DFT results

With mBJ, we obtain for Bi2Sr3O8 in R-3m (fixed Sr3V2O8 cell) a theoretical band gap of 2.93 eV.
Experimentally, InP (P63mc) has a band gap of 1.42 eV (nanostructure, 300 K, photoluminescence). With RS-DDH, we obtain for WZ indium monophosphide ([0001]–[1-100] shear strain: +2.25%) a theoretical band gap of 1.18 eV.
Calculations on MgTl2FCl3 in Immm with GW (G₀W₀@r2SCAN) yield a theoretical band gap of 4.29 eV.
With mBJ, we obtain for Sn2BiNbO6 in R3 (+4.5% uniaxial strain along [11-20]) a theoretical band gap of 2.27 eV.
Calculations on Hg2Zn3STe4 in R3m (fixed Cd3Hg2STe4 cell) with r²SCAN yield a theoretical band gap of 0.00 eV.
With HSEsol, we obtain for Ga4CuIr3La2 in P-4m2 a theoretical band gap of 0.00 eV.
Calculations on Sb7PS12 in Pm with GW (G₀W₀@PBEsol) yield a theoretical band gap of 1.36 eV.
With r2SCAN50, we obtain for Ca2CdZnSe4 in Pmm2 a theoretical band gap of 4.92 eV.
With r²SCAN, we obtain for In2AgCu2Pd3 in R3m a theoretical band gap of 0.00 eV.
Calculations on ScSeCl in Pmmn (fixed ScSCl cell) with B1WC yield a theoretical band gap of 2.13 eV.
With HSE, we obtain for SrNa2O2 in P-3m1 a theoretical band gap of 4.24 eV.
Calculations on C8H8O2S2 in P-1 with r2SCAN+D3(BJ) yield a theoretical band gap of 1.30 eV.
With HSE12, we obtain for ZrSn2S3Te3 in P3m1 a theoretical band gap of 0.00 eV.
Calculations on C4N5S3 in P-1 with HSE06+D3(BJ) yield a theoretical band gap of 0.00 eV.
With PBEsol+U+D3(BJ), we obtain for Au2GeO3 in Cc a theoretical band gap of 0.44 eV.
With LDA, we obtain for Ca6In2O in Fm-3m (+2% biaxial strain in the (110) plane, other dimensions held) a theoretical band gap of 0.00 eV.
With HSE, we obtain for calcium fluorotitanate in Fm-3m ((001) in-plane biaxial strain of +2%) a theoretical band gap of 6.94 eV.
With r2SCAN+D3(BJ)+SOC, we obtain for ZrW2S5Te in P3m1 a theoretical band gap of 0.00 eV.
Calculations on TaW3S6Te2 in Imm2 with r2SCAN-L yield a theoretical band gap of 0.00 eV.
Calculations on Mg5SSeTe3 in R3m (ε_[1-100] = +2.4%, uniaxial) with HSE yield a theoretical band gap of 2.44 eV.
With HSE06+D3(BJ), we obtain for ethenetetracarbonitrile in P21/c ((010) in-plane biaxial strain of -0.8%) a theoretical band gap of 2.97 eV.
With GGA-PBEsol, we obtain for CuLaSnAsP in Cm a theoretical band gap of 0.00 eV.
Calculations on Sn5MgSe6 in C2/m with HSE yield a theoretical band gap of 0.47 eV.
Calculations on Rb2KHg3Bi2 in R-3m with LDA yield a theoretical band gap of 0.00 eV.